Computed values

hexagonal Zr3N2S (P6_3/mmc, #194) | HSE03 | N(E) within ~0.4 eV of EF: 0.255 states/eV per atom
In2S2Se, Sb_Se in a sheet, 25% Sb doping | HSE06 hybrid DFT (remark: doubtful: the moment doesn't fit the electron count, so bands are partly filled on this k-mesh) | calculated energy gap between occupied and unoccupied states: 0.000 eV | net spin magnetization integrated over the cell: 1.5 μB | largest local magnetic moment (spin contribution): 0.464 μB
tetragonal CaGa3Al (I4mm, #107) | r2SCAN meta-GGA | N(E) within ~0.4 eV of EF: 0.223 states/eV per atom
orthorhombic Mg4NiZn (Fmmm, #69), Sn_Zn, substituted fraction x = 1/4 | HSE06 hybrid DFT | energy of substitution: -0.27 eV
orthorhombic FeB (Cmcm, #63) | r2SCAN meta-GGA | N(E) within ~0.4 eV of EF: 0.477 states/eV per atom | spin polarization near the Fermi level: -48.66 % | largest local magnetic moment (spin contribution): 2.050 μB [observed: FeB (Pnma): ordered moment 1.1 μB (for Fe, 4 K, magnetisation)]
Nb2SC MAX phase (P63/mmc), Se substituting for S, 1 in 8 | PET-OMAD-S (machine-learned potential) | energy of substitution: 0.73 eV
Ca2RuIrSn4 (Amm2), Ag substituting for Ir, 1 in 4 | r²SCAN+rVV10 | N(E) within ~0.4 eV of EF: 0.427 states/eV per atom
(110) tetragonal Fe2Pt3Ni surface (P4/mmm, #123), film thickness 7.6 Å | r2SCAN meta-GGA | N(E) within ~0.2 eV of EF: 0.995 states/eV per atom | spin polarization near the Fermi level: -59.98 % | largest local magnetic moment (spin contribution): 3.447 μB
Pb5S3Se2 (I4/mmm), (110) surface, 9.0 Å film | HSE06 hybrid DFT | calculated smallest direct gap: 1.392 eV
cubic Mg6SiO8 (Fm-3m, #225) | DFT (PBEsol) | calculated widest band gap in the vicinity of the Fermi level: 4.912 eV | calculated energy gap between occupied and unoccupied states: 4.912 eV
orthorhombic Ti6CO2 (Pnnm, #58) | r²SCAN+D3(BJ)-ATM (remark: doubtful: it includes the strain energy of another functional's geometry) | E_f: -1.61 eV/atom
monoclinic ScZrCoGe2 (C2/m, #12), Zr_i[0], 30-atom supercell, referenced to the pure elements | r²SCAN+rVV10 (remark: doubtful: it includes the strain energy of another functional's geometry) | energy of formation: 4.03 eV
monoclinic In2Al4Te5Se (Cm, #8) | rev-vdW-DF2 | calculated energy band gap: 1.16 eV
hexagonal Nb12Al5SiC6 (P-62m, #189) | MACE-MPA-0 (machine-learned potential) | incompressibility: 167 GPa
orthorhombic Rb2ZnPo2 (Ibam, #72), Ga_Zn, substituted fraction x = 1/6 | HSE06 hybrid DFT | calculated widest band gap in the vicinity of the Fermi level: 1.201 eV | calculated energy gap between occupied and unoccupied states: 0.395 eV | net spin magnetization integrated over the cell: 1 μB | largest local magnetic moment (spin contribution): 0.187 μB
PuH3 (P63/mmc), C substituting for H (9-fold site), 16.7% C | r2SCAN meta-GGA (remark: not the ground state) | N(E) within ~0.4 eV of EF: 0.611 states/eV per atom | spin polarization near the Fermi level: 87.25 % | net spin magnetization integrated over the cell: 8.937 μB | largest local magnetic moment (spin contribution): 4.565 μB
Cs2KIrH6 (Fm-3m), (110) surface, 12.4 Å film | SCAN | calculated smallest direct gap: 2.263 eV
Y2Pt2Bi (P4/mbm), neutral Pt-on-Y antisite, 30-atom cell, from the pure elements | DFT (PBEsol) | energy of formation: 2.84 eV
tetragonal Ag6GeSO8 (I4_1/amd, #141), Mg_Ag (4-fold site), substituted fraction x = 1/12 | r2SCAN meta-GGA | c: 18.92 angstrom | average distance from the dopant site to its 4 nearest neighbors: 2.090 angstrom | relative change in mean atomic volume: 1.105 %
(10-10) trigonal Fe2Co3Ge surface (P-3m1, #164), film thickness 13.8 Å | HSE06 hybrid DFT | net spin moment: 1.84 μB per atom
(100) monoclinic BaPt2AsSb surface (P2_1/m, #11), film thickness 9.4 Å | DFT (PBEsol) | N(E) within ~0.2 eV of EF: 0.451 states/eV per atom
In3GaP2As2 (P-4m2), neutral As vacancy (site 3 of 3), 32-atom cell | r2SCAN meta-GGA | average displacement of first-nearest-neighbor atoms away from the defect site: -0.203 angstrom | largest host-atom relaxation distance: 0.916 angstrom
rhombohedral Ca2LuSbO6 (R-3, #148), V_Ca[0], 40 atoms/cell | r2SCAN meta-GGA | average displacement of first-nearest-neighbor atoms away from the defect site: 0.196 angstrom | largest host-atom relaxation distance: 0.416 angstrom
Ge2AlTaO6 (R3), sheet, 1 layer | vdW-DF-C09 (remark: doubtful: it includes the strain energy of another functional's geometry) | E_f: -2.29 eV/atom
monoclinic Ba2ZnSi2O7 (C2/c, #15), Rb_Ba, 25% Rb doping | r2SCAN meta-GGA | lattice parameter along the a axis: 8.485 angstrom | unit-cell edge length b: 10.82 angstrom | c: 8.486 angstrom | average distance from the dopant site to its 8 nearest neighbors: 2.944 angstrom | relative change in mean atomic volume: 1.939 %
orthorhombic Tl2TeS3 (Pnma, #62), Pb_Tl, substituted fraction x = 1/8 | DFT (PBEsol) | calculated widest band gap in the vicinity of the Fermi level: 0.385 eV | calculated energy gap between occupied and unoccupied states: 0.000 eV [observed: undoped Tl2TeS3 (Pnma): smallest direct gap 1.61 eV (UV/Vis/NIR absorption)]
(11-20) trigonal KLi2LuSb2 surface (P-3m1, #164), film thickness 11.5 Å | DFT (PBEsol) | electron affinity (EA): 2.93 eV
(0001) rhombohedral Ti2Pt3Zn2 surface (R-3m, #166), film thickness 13.2 Å | HSE06 hybrid DFT (remark: doubtful: it includes the strain energy of another functional's geometry) | γ_surf: 0.88 J/m2
(100) tetragonal SrIr2Ge2 surface (I4/mmm, #139), film thickness 8.4 Å | r2SCAN meta-GGA (remark: doubtful) | work function Φ: 4.01 eV
tetragonal Sr2Sc2Bi2S (I4/mmm, #139) | HISS | N(E) within ~0.2 eV of EF: 0.928 states/eV per atom
AgSn5 (Fmmm) | r2SCAN meta-GGA (remark: doubtful: it relaxed to a cell whose proportions differ from the given one's by over 8%) | N(E) within ~0.4 eV of EF: 0.422 states/eV per atom
(110) tetragonal InSn2Te4 surface (I-42d, #122), film thickness 3.7 Å | r2SCAN meta-GGA | γ_surf: 0.26 J/m2